Calculated properties

r2SCAN+rVV10 run on ZnIn2S4 in P63mc, -3% uniaxial strain along [1-100] finished: computed electronic band gap = 0.39 eV [experiment: unstrained ZnIn2S4 (hexagonal, P63mc): band gap 2.5 eV (powder, 300 K, UV-Vis diffuse reflectance)]
PBE run on FeAgK₂F₆ in Fm3̄m, No. 225 (remark: not the ground state) finished: largest atomic spin magnetic moment = 4.114 Bohr magnetons
PBEsol run on WSSe, two-dimensional structure finished: formation enthalpy = -0.46 eV atom⁻¹
PBE run on Al₃InO₆ in R3̄, No. 148 finished: cell volume per atom = 9.8 Å³/atom